formula & space group & case & theory & remark & result & experimental value \\
\hline
tetragonal ScMo2O6(211) & P4_2/mnm & - & r2SCAN & - & specific surface energy 1.14 J/m^2 & - \\
pyrophanite (MnTiO3) & R-3 & - & spin-polarised G0W0 from HSE06 (with r2SCAN+U's spin-orbit coupling added) & - & energy separation between spin-up and spin-down conduction band minima from one-shot GW on HSE06 with spin-orbit interaction 0.00 eV; Eg (HSE06+G0W0+SOC) 4.21 eV; HSE06+G0W0+SOC energy of the lowest empty d level relative to the conduction band minimum 0.00 eV & - \\
tetragonal Ba3VO5 & I4/mcm & - & r2SCAN+U & the magnetic order is undecided & magnetic moment per atom 0.00 μ_B/atom & - \\
orthorhombic Hf3CuO & Cmcm & - & r2SCAN & - & formation energy per atom -1.21 eV/atom & - \\
švenekite (CaH4As2O8) & - & - & r2SCAN+rVV10 & - & magnetic moment per atom 0.00 μ_B/atom & - \\
MgTiNi & P4/nmm & - & r2SCAN & - & shear elastic modulus 43 GPa; Young's modulus E 110 GPa & - \\
TiSb & P63/mmc & - & PBEsol+DMFT at 600 K with a fixed double counting, paramagnetic & - & energy gap from paramagnetic DMFT 0.0 eV; mass enhancement m*/m from DFT+DMFT 1.30; Sommerfeld coefficient γ per formula unit from DMFT 3.8 mJ/(mol K²); max. local √⟨m_z²⟩ (DMFT) 1.68 μB; largest PM-state long-lived site magnetic moment along one axis calculated with DMFT 0.20 μB & - \\
monoclinic In2Sn3S7(201) & P2_1/m & - & r2SCAN & may be polar & specific surface energy 0.30 J/m^2 & - \\
rhombohedral Mg5O4(OH)2 & R-3m & - & r2SCAN+rVV10 & - & magnetic moment per atom 0.00 μ_B/atom & - \\
B1 PbSe & - & - & rev-vdW-DF2 & - & average volume per atom 29.3 Å^3/atom & volume = 28.67 Å³/atom (298 K, diffraction) \\
CrVO4-III & - & transition: Néel & HSE06 fit to orders, Monte Carlo & - & Néel temperature from HSE06 energy mapping 29 K & Néel temperature = 50 K (CrVO4 type, approximate) \\
Hf3Bi2Sb & Cmcm & - & optB86b-vdW & - & average volume per atom 23.7 Å^3/atom & - \\
BaSrTi2O6 & P4/mmm & (201) surface & r2SCAN+U & - & specific surface energy 1.21 J/m^2 & - \\
hexagonal ZrTi2(20-21) & P6/mmm & - & r2SCAN & - & specific surface energy 1.85 J/m^2 & - \\
monoclinic Hf2Co3Ni4 & C2/m & - & r2SCAN & - & shear elastic modulus 82 GPa; Young's modulus E 216 GPa & - \\
ScCo2Sn & Fm-3m & - & r2SCAN & - & formation energy per atom -0.36 eV/atom & - \\